Computed values

Crystal & Symmetry & System & measured & Method & Remark & Result \\
\hline
tetragonal PdPt$_2$Fe$_3$ & #123 & spin-parallel state & - & MS-PBEl & - & net magnetization 1.7 μ_B/atom \\
Ca2CuGe2 & C2/m & +1% uniaxial strain along [100], other dimensions held & - & r²SCAN & - & D(E) averaged from about 0.2 eV below to about 0.2 eV above E$_F$ 0.303 states/eV per atom; strain energy per atom 0.550 meV atom⁻¹; tension-positive uniaxial stress 1.062 GPa \\
orthorhombic Cu$_4$PtCo$_2$ & #44 & - & - & r²SCAN & - & D(E) averaged from about 0.2 eV below to about 0.2 eV above E$_F$ 0.607 states/eV per atom; spin polarization P close to the Fermi level -53.64 %; maximum site-projected spin moment 2.075 μB \\
hexagonal Hf$_4$C$_2$AsS & #187 & - & - & SCAN+rVV10 & - & D(E) averaged from about 0.2 eV below to about 0.2 eV above E$_F$ 0.323 states/eV per atom \\
cubic BiAgRb$_2$F$_6$ & #225 & - & - & HSE06 & - & enthalpy of formation -2.3 eV/atom \\
rhombohedral BiFeO3 & R3c & +1.8% shear strain between [1-100] and [11-20] & - & r²SCAN & doubtful & reciprocal of the direction-averaged inverse hole effective mass 1.685 m_0 \\
R-niobium(V) oxide & #12 & -2% (010) biaxial strain & unstrained Nb2O5 (orthorhombic, Pbam): band gap 3.5 eV & HSE06 & - & theoretical minimum direct band gap 4.465 eV; reciprocal of the direction-averaged inverse hole effective mass 1.836 m_0; strain energy per atom 11.31 meV atom⁻¹; average in-plane normal stress (+ tensile, − compressive) -6.562 GPa \\
rhombohedral AgGa$_5$SeS$_7$ & #160 & - & - & r²SCAN & - & average volume per atom 20 A^3/atom \\
monoclinic Ni$_3$Co$_4$Ag & #12 & - & - & SevenNet-l3i5 (machine-learned potential) & - & lowest zone-center optical phonon frequency (negative if imaginary) 69.43 cm⁻¹ \\
monoclinic IrFeV$_4$Ta$_2$ & #6 & +1% [010] uniaxial strain, lateral dimensions fixed & - & HSE06 & - & D(E) averaged from about 0.2 eV below to about 0.2 eV above E$_F$ 0.425 states/eV per atom \\
monoclinic NbMg$_5$O$_6$ & #12 & - & - & r²SCAN & doubtful: a missing or small moment may come from starting with too little spin, or none & theoretical electronic band gap 0.0 eV \\
C6H16O4P2 & P-1 & at 2 GPa & - & r2SCAN+D3(BJ) & - & m$_e$* 0.98 m_0 \\
tetragonal Zn$_6$NbHf & #123 & - & - & SevenNet-l3i5 (machine-learned potential) & - & bulk modulus 119 GPa \\
hexagonal Bi$_2$CoZr$_3$Hf$_3$ & #189 & +0.5% (0001) biaxial strain & - & PBEsol & - & D(E) averaged from about 0.2 eV below to about 0.2 eV above E$_F$ 0.724 states/eV per atom; strain energy per atom 0.567 meV atom⁻¹; average in-plane normal stress (+ tensile, − compressive) 1.097 GPa \\
monoclinic tantala & #12 & -0.75% (010) biaxial strain & unstrained Ta2O5 (rhombic): density 8.2 g/cm³ & HSE06 & - & lattice parameter a 8.544 angstrom; lattice parameter b 6.721 angstrom; c lattice constant 5.839 angstrom; density 5.861 g/cm³; mean nearest-neighbour distance 1.870 angstrom; shortest Ta–X distance (X in the first shell) 1.848 angstrom \\
trigonal CaB$_2$F$_8$ & #164 & (0001) plane strained biaxially by +1.6%, remaining dimensions unchanged & - & HSE06 & - & theoretical electronic band gap 10.1 eV \\
rhombohedral WTa$_3$S$_6$ & #146 & uniaxial strain ε = +1.6% along [11$\bar{2}$0] & - & HSE06 & - & D(E) averaged from about 0.2 eV below to about 0.2 eV above E$_F$ 0.391 states/eV per atom \\
trigonal TeP$_2$O$_6$F$_2$ & #147 & - & - & SevenNet-l3i5+D3(BJ) (machine-learned potential) & - & elastic stiffness constant C$_{44}$ 15.70 GPa; Poisson's ratio from the Hill-averaged bulk and shear moduli 0.206 \\
trigonal Ti$_2$VSi$_2$C$_5$ & #156 & - & - & MACE-MPA-0 (machine-learned potential) & - & average volume per atom 12 A^3/atom \\
monoclinic C$_2$H$_6$Cd & #14 & at 1 gigapascals & C2H6Cd (P21/c) at ambient pressure: volume 11.16 Å³/atom (150 K, diffraction) & r2SCAN+D3(BJ) & - & average volume per atom 9 A^3/atom \\
cubic copper manganite & #227 & moments aligned ↑↑↓↓ & - & MS2 & - & D(E) averaged from about 0.4 eV below to about 0.4 eV above E$_F$ 0.312 states/eV per atom; maximum site-projected spin moment 2.259 μB; relative total energy (ferromagnetic start = 0) 50.71 meV per Mn atom \\
cubic RhTa & #221 & - & - & LAK & - & enthalpy of formation -0.2 eV/atom \\
orthorhombic Zn$_2$PbO$_3$ & #71 & at 10 gigapascals & - & MACE-MPA-0 (machine-learned potential) & - & average volume per atom 12 A^3/atom \\
tetragonal Ni$_4$Ta & #87 & - & - & r²SCAN & - & lattice parameter a 5.756 angstrom; c lattice constant 3.547 angstrom; density 11.75 g/cm³; mean nearest-neighbour distance 2.497 angstrom \\
tetragonal GaCoGe & #129 & -1.2% (001) biaxial strain & - & LDA & doubtful: the smearing may have much effect on the result & net magnetization 0.0 μ_B/atom \\
orthorhombic calcium zirconium oxide & #62 & uniaxial strain ε = -1.6% along [010] & - & PET-OMAD-S (machine-learned potential) & - & strain energy per atom 2.521 meV atom⁻¹; tension-positive uniaxial stress -3.985 GPa \\
tetragonal HgMg$_2$BN$_3$ & #139 & - & - & PET-OMAD-S (machine-learned potential) & - & elastic stiffness constant C$_{44}$ 33.97 GPa; Poisson's ratio from the Hill-averaged bulk and shear moduli 0.366 \\
hexagonal Zn$_4$Lu$_3$Si$_2$ & #189 & - & - & HSE06 & - & D(E) averaged from about 0.2 eV below to about 0.2 eV above E$_F$ 0.296 states/eV per atom; G$_{VRH}$ 68.89 GPa; E$_{Hill}$ 164.0 GPa; elastic stiffness constant C$_{11}$ 162.8 GPa; elastic stiffness constant C$_{12}$ 41.90 GPa; elastic stiffness constant C$_{13}$ 55.29 GPa \\
tetragonal Pd$_6$ScTe & #123 & - & - & r2SCAN+SOC & - & enthalpy of formation -0.5 eV/atom \\
monoclinic CaS$_2$O$_5$ & #15 & using the CaSe$_2$O$_5$ cell parameters & - & PBEsol & - & m$_e$* 2.06 m_0 \\
tetragonal SnBaLi$_2$O$_4$ & #121 & - & - & MACE-MPA-0 (machine-learned potential) & - & bulk modulus 67 GPa \\
tetragonal AgRhFe & #129 & - & - & LDA & not the ground state & net magnetization 0.9 μ_B/atom \\